Calculated properties

r2SCAN+D3(BJ) run on SnCu4SiS6 (space group Cm, monoclinic), -1.2% (001) biaxial strain finished: E_strain = 2.570 meV/atom, mean biaxial stress (tension positive) = -1.893 GPa
DFT-PBEsol run on Zn5Ga (space group P-6m2, hexagonal) finished: electronic density of states near the Fermi level (within about 0.2 eV) = 0.240 states/eV per atom, intraband plasma frequency ω_p (isotropic average) = 8.619 eV, ω_p (basal plane) = 8.314 eV, bare c-axis plasma frequency ω_p,c = 9.199 eV, orientationally averaged ρλ figure of merit = 8.882 10⁻¹⁶ Ω m², bulk resistivity × MFP, basal plane = 9.099 10⁻¹⁶ Ω m²
PET-OMat-S (machine-learned potential) run on Co6MgP4 (space group P-6m2, hexagonal) finished: cell volume per atom = 11.4 Å³/atom [measured: volume 11.62 Å³/atom (diffraction)]
DFT-PBEsol run on CaYS2 (space group P4/mmm) finished: θ_D from the mean sound velocity = 449.4 K
SOGGA run on Zn2ZrMg (space group P4/mmm, tetragonal) finished: lowest optical-branch frequency at the BZ center (negative for an imaginary mode) = 127.9 1/cm
AK13 run on B7NAs6 (space group R3, rhombohedral) finished: average electron effective mass = 0.35 m_0
r2SCAN+rVV10 run on SnCdAg2S4 (space group Pm, monoclinic), under uniaxial strain of +4.5% in the [100] direction, other dimensions fixed finished: calculated band gap = 0.00 eV
DFT-HSE06 run on Al2In2SbAs3 (space group P-4m2, tetragonal), -1.5% [001] uniaxial strain finished: calculated smallest direct gap = 1.097 eV, E_strain = 1.082 meV/atom, uniaxial stress (tension positive) = -0.843 GPa
DFT (LDA) run on Co2CaSi2 (space group I4/mmm, tetragonal), lattice fixed to that of CaAg2Si2 finished: calculated band gap = 0.00 eV
MACE-MPA-0 (machine-learned potential) run on NaKCsP (space group P-3m1, trigonal) finished: compression modulus = 14 GPa
DFT (LDA) run on PtS (space group P42/mmc) finished: calculated band gap = 0.38 eV [measured: band gap 0.64 eV (thermal gap)]
DFT-HSE06 run on CSi3 (space group Pmmn, orthorhombic) (remark: without LO-TO splitting) finished: highest Γ-point phonon frequency = 825 1/cm
DFT-PBEsol run on BaS2 (space group Immm), +3.6% biaxial strain in the (010) plane finished: cell volume per atom = 30.6 Å³/atom [measured: unstrained BaS2 (C2/c): volume 29.04 Å³/atom (diffraction)]
DFT-PBEsol run on Al2CuLiSe4 (space group I-4, tetragonal) finished: cell volume per atom = 21.9 Å³/atom
DFT-r2SCAN run on Zn4S3Se (space group P-4m2, tetragonal), at a pressure of 16 GPa finished: dilatation ΔV/V = -14.17 %
r2SCAN+D3(BJ)-ATM run on Y3Ga2N5 (space group R3m, rhombohedral) finished: calculated smallest direct gap = 1.555 eV
MACE-MPA-0 (machine-learned potential) run on BiLa3Sc4O12 (space group P1, triclinic) finished: formation energy = -3.38 eV atom⁻¹
SevenNet-0 (machine-learned potential) run on HgMoF6 (space group R-3m) finished: cell volume per atom = 22.7 Å³/atom
DFT-HSE06 run on Cd5SnS5Te (space group P3m1), on the lattice of Pb5SnS5Te finished: calculated smallest direct gap = 1.609 eV
DFT-r2SCAN run on Al5Pt (space group P-3m1, trigonal), lattice fixed to that of NiAl5 (remark: without LO-TO splitting) finished: highest Γ-point phonon frequency = 390 1/cm
DFT-r2SCAN run on Mg3Nb2 (space group R-3m) (remark: without LO-TO splitting) finished: highest Γ-point phonon frequency = 268 1/cm
PET-OMat-S (machine-learned potential) run on LaMg4Ba (space group F-43m, cubic) finished: elastic tensor component C11 = 29.35 GPa, elastic tensor component C12 = 24.33 GPa, elastic tensor component C44 = -0.56 GPa
DFT-r2SCAN run on WFePb2O6 (space group Fm-3m, cubic) finished: lowest optical-branch frequency at the BZ center (negative for an imaginary mode) = -115.4 1/cm
DFT (LDA) run on Y4Sc2C3 (space group C2/m) finished: formation energy = -0.36 eV atom⁻¹